Calculated properties

hexagonal ZnTe (P6<sub>3</sub>mc, #186) was studied in HSE12s, where its computed electronic band gap equals 2.32 eV. Experimentally, ZnTe (P63mc) has a band gap of 2.3 eV (nanostructure, micro-photoluminescence of single nanowires at room temperature).
Within LDA, Be4Zn2Se5Te (P3m1) is found to have a computed electronic band gap of 1.71 eV.
WV2SnS8 (P2/m) was studied in optB86b-vdW, where its magnetization M equals 0.16 μB/atom.
Within PBEsol, Ni<sub>2</sub>La<sub>2</sub>O<sub>5</sub> (C2/c, #15) (remark: doubtful) is found to have an atomic volume of 12.1 A^3/atom.
Sc<sub>2</sub>GeO<sub>4</sub> (R-3m, #166) was studied in r²SCAN, where its reciprocal of the direction-averaged inverse hole effective mass equals 2.329 mₑ.
Within LDA, ZrAg<sub>2</sub>MgSe<sub>4</sub> (I-4, #82) (biaxially strained by +2.4% in the (001) plane) is found to have an effective mass of electrons of 0.68 mₑ.
Within WC, Cu<sub>4</sub>KS<sub>3</sub> (P4/mmm, #123) (biaxially strained by +2% in the (001) plane) is found to have a computed electronic band gap of 0.00 eV. In the lab, unstrained Cu4KS3 (P4/mmm) shows a band gap of 0 eV (metallic, no gap).
RuNdSr<sub>2</sub>O<sub>6</sub> (Fm-3m, #225) was studied in SOGGA11 (remark: doubtful), where its computed electronic band gap equals 0.00 eV.
TlIBr6 (R-3m) was studied in WC, where its effective mass of electrons equals 0.33 mₑ.
CS2 (Pbcn) (at 2 GPa) was studied in rVV10, where its enthalpy difference with respect to the P42/mnm structure equals -11.93 meV/atom.
Within TPSS, Ba2LaNbO6 (C2/m) is found to have a computed E<sub>g</sub> (direct) of 3.356 eV.
CrVTa<sub>3</sub>N<sub>5</sub> (R3m, #160) was studied in HISS, where its computed electronic band gap equals 0.00 eV.